{"compound": "AlTiMo3N6", "space_group": "P6322", "system": "(11-22) facet", "method": "PBEsol", "surface energy per unit area [J m⁻²]": 2.2}
{"compound": "AgThNTe", "space_group": "P4/nmm", "method": "HSE06", "calculated Eg^dir [eV]": 2.00}
{"compound": "NaY3FeOs3O14", "space_group": "R-3m", "method": "r2SCAN+U", "net magnetization [μB per atom]": 0.0}
{"compound": "HfMn", "space_group": "Pm-3m", "method": "r²SCAN", "shear elastic modulus [GPa]": 20, "Young's modulus (Y) [GPa]": 55}
{"compound": "Na4AlNH4", "space_group": "Cmc21", "method": "r2SCAN+rVV10", "density [g/cm^3]": 1.74, "E_coh per atom [eV per atom]": 2.75}
{"compound": "Cu2Sn3SiN4", "space_group": "P21", "method": "r2SCAN+rVV10", "cell volume per atom [Å^3/atom]": 18}
{"compound": "Mn4Fe3Sb3", "space_group": "P-3m1", "method": "r2SCAN+rVV10", "remark": "the magnetic order is undecided", "maximum magnetic moment on an individual atom [μB]": 3.91, "saturation magnetization [T]": 0.28, "abs((N_↑ − N_↓)/(N_↑ + N_↓)) at EF [%]": 46, "magnetic energy difference ΔE = E_other − EFM (lowest-energy other order) [meV per magnetic atom]": 0.0}
{"compound": "Be2CON2", "space_group": "Pmc21", "method": "HSE06", "calculated Eg^dir [eV]": 3.38}
{"compound": "BiCuNi2O6", "space_group": "Cmmm", "method": "r2SCAN+U+rVV10", "net magnetization [μB per atom]": 0.0}
{"compound": "CaAl4As4S", "space_group": "Amm2", "method": "r²SCAN", "net magnetization [μB per atom]": 0.0}
{"compound": "Fe2MoO6", "space_group": "P63/m", "method": "r2SCAN+U", "formation enthalpy [eV per atom]": -1.7}
{"compound": "Li2Mn2GaTe5", "space_group": "P21", "method": "r²SCAN", "maximum magnetic moment on an individual atom [μB]": 4.26, "saturation magnetization [T]": 0.34, "abs((N_↑ − N_↓)/(N_↑ + N_↓)) at EF [%]": 100, "magnetic energy difference ΔE = E_other − EFM (lowest-energy other order) [meV per magnetic atom]": 13}
{"compound": "YIrC2", "space_group": "Amm2", "method": "r²SCAN", "net magnetization [μB per atom]": 0.0}
{"compound": "NiInO3", "space_group": "P31c", "method": "r2SCAN+U", "formation enthalpy [eV per atom]": -1.4}
{"compound": "RuSi3", "space_group": "P21", "method": "r²SCAN", "density [g/cm^3]": 4.75, "signed distance to the hull of all other phases (positive above) [meV/atom]": 119, "E_coh per atom [eV per atom]": 5.38, "DOS(EF) [per eV per atom]": 0.08}
{"compound": "Mn3Al", "space_group": "P63/mmc", "system": "(10-13) facet", "method": "r²SCAN", "surface energy per unit area [J m⁻²]": 1.8}
{"compound": "LiGaBr4 (lithium tetrabromogallate)", "space_group": "P21/c", "method": "r2SCAN+rVV10", "bulk modulus K [GPa]": 14}
{"compound": "GeWO5", "space_group": "I4/mmm", "method": "r2SCAN+rVV10", "density [g/cm^3]": 5.59, "signed distance to the hull of all other phases (positive above) [meV/atom]": 360, "E_coh per atom [eV per atom]": 5.60}
{"compound": "Pd5Ag2Si3", "space_group": "Cmc21", "system": "spin-restricted", "method": "r²SCAN", "cell volume per atom [Å^3/atom]": 15}
{"compound": "NiAs-type cobalt monoantimonide", "method": "r²SCAN", "cell volume per atom [Å^3/atom]": 17, "experimental value": "volume = 17.03 Å³/atom (diffraction)"}
{"compound": "Fe5B3", "space_group": "I4/mcm", "method": "r²SCAN", "magnetic energy difference ΔE = E_other − EFM (lowest-energy other order) [meV per magnetic atom]": 103}
{"compound": "Au5Ge2As3", "space_group": "P-1", "method": "r2SCAN+rVV10", "net magnetization [μB per atom]": 0.0}
{"compound": "Mg3Nb6O11", "space_group": "P-3m1", "method": "r²SCAN", "cell volume per atom [Å^3/atom]": 12, "experimental value": "volume = 11.80 Å³/atom (diffraction)"}
{"compound": "MgSi2Se5", "space_group": "Pmma", "method": "r2SCAN+rVV10", "density [g/cm^3]": 3.97, "E_coh per atom [eV per atom]": 3.84}
{"compound": "CaAgCuCl4", "space_group": "P42/mnm", "method": "r²SCAN", "net magnetization [μB per atom]": 0.0}
{"compound": "Bi2Ge2O7", "space_group": "Fd-3m", "method": "SCAN", "net magnetization [μB per atom]": 0.0}
{"compound": "CuNiF6", "space_group": "P-1", "method": "r2SCAN+U", "density [g/cm^3]": 4.55, "signed distance to the hull of all other phases (positive above) [meV/atom]": 27}
{"compound": "Rh2TeO6", "space_group": "P-31m", "method": "r2SCAN+rVV10", "formation enthalpy [eV per atom]": -1.0}
{"compound": "Ta2Ru3", "space_group": "P2/m", "method": "r²SCAN", "formation enthalpy [eV per atom]": -0.4}
{"compound": "Be7C2N2", "space_group": "P-4m2", "method": "diffusion Monte Carlo on cohesion (with LDA's fixed nodes, against r2SCAN)", "cohesive energy correction ΔE_coh from diffusion quantum Monte Carlo [eV per atom]": -0.25}
{"compound": "Ge3Sb4", "space_group": "R-3m", "method": "r2SCAN+rVV10", "density [g/cm^3]": 5.98, "signed distance to the hull of all other phases (positive above) [meV/atom]": 38, "E_coh per atom [eV per atom]": 3.30, "DOS(EF) [per eV per atom]": 0.13}
{"compound": "Bi2NiO5", "space_group": "P21/c", "method": "r2SCAN+U+rVV10", "maximum magnetic moment on an individual atom [μB]": 1.67, "saturation magnetization [T]": 0.00, "magnetic energy difference ΔE = E_other − EFM (lowest-energy other order) [meV per magnetic atom]": -13}